CoPt2Pd2 (I4/mmm, tetragonal) by DFT-r2SCAN → electronic density of states near the Fermi level (within about 0.2 eV) 0.914 states/eV per atom, spin polarization P close to the Fermi level -56.64 %, max. atomic spin moment ms 2.287 Bohr magnetons
MnPt3 (P63/mmc, hexagonal), on the lattice of MnFe3 by PET-OMat-S (machine-learned potential) → elastic modulus C44 260.9 GPa, Poisson's ratio (Voigt–Reuss–Hill average) 0.377, aggregate compressional wave velocity VP 7.688 km/s, isotropic aggregate VS 3.419 km/s, θD from the mean sound velocity 529.5 K
ScHI2 (R3m, rhombohedral), +1.5% shear strain between [1-100] and [0001] by HSE06+D3 → calculated direct band gap 3.329 eV, reciprocal of the direction-averaged inverse hole effective mass 0.885 m0, E_strained − E_unstrained 0.063 meV per atom, shear stress 0.056 GPa
HfZrPtTe6 (Cm, monoclinic) by SCAN+rVV10 (remark: doubtful: it includes the strain energy of another functional's geometry) → enthalpy of formation -0.7 eV/atom
Zr3S2SeTe3 (R3, rhombohedral) by rev-vdW-DF2 → enthalpy of formation -1.2 eV/atom
Ru2CoAgAl6 (Amm2, orthorhombic) by PET-OMat-S (machine-learned potential) (remark: without LO-TO splitting) → highest-frequency Γ mode without LO–TO splitting 407 cm^-1
W3MoS8 (Imm2), at 4 GPa by r2SCAN+D3(BJ) → longest W bond length in the first coordination shell 2.393 angstrom, relative volume variation -6.063 %
HfCu6Sb (P4/mmm), on the lattice of HfNi6Sb by DFT-r2SCAN → electronic density of states near the Fermi level (within about 0.2 eV) 0.378 states/eV per atom
β-gallium selenide (P63/mmc, hexagonal), +1% uniaxial strain along [11-20] by GLLB-SC → calculated direct band gap 1.747 eV; vs experiment: unstrained GaSe (P63/mmc): smallest direct gap = 1.97 eV (powder, diffuse reflectance)
LiLa2CuO2S2 (P-4m2, tetragonal) by DFT-HSE06 → enthalpy of formation -2.5 eV/atom
ScInGaNiO6 (R3, rhombohedral) by r2SCAN+rVV10 → mean atomic volume 11 Å³ per atom
ScRhSn (Pnma) by v2-sregTM → electronic density of states near the Fermi level (within about 0.4 eV) 0.524 states/eV per atom
Li4OBr2 (I4/mmm, tetragonal), +1% biaxial strain in the (110) plane by r2SCAN-L (remark: doubtful: the differences between the cells may be largely numerical noise or rounding) → E_strained − E_unstrained -0.172 meV per atom
Zr3CP (Cmcm, orthorhombic) by DFT-r2SCAN → electronic density of states near the Fermi level (within about 0.2 eV) 0.389 states/eV per atom, Hill shear modulus 104.8 GPa, Hill-averaged Young's modulus 259.7 GPa, Poisson's ratio (Voigt–Reuss–Hill average) 0.239, aggregate compressional wave velocity VP 6.957 km/s, isotropic aggregate VS 4.074 km/s
IrRuRh4Ni2Al8 (Imm2) by optB86b-vdW → calculated bandgap 0.0 eV
CoNi2Cu2 (P-3m1) by MACE-MPA-0 (machine-learned potential) → bulk modulus B0 179 GPa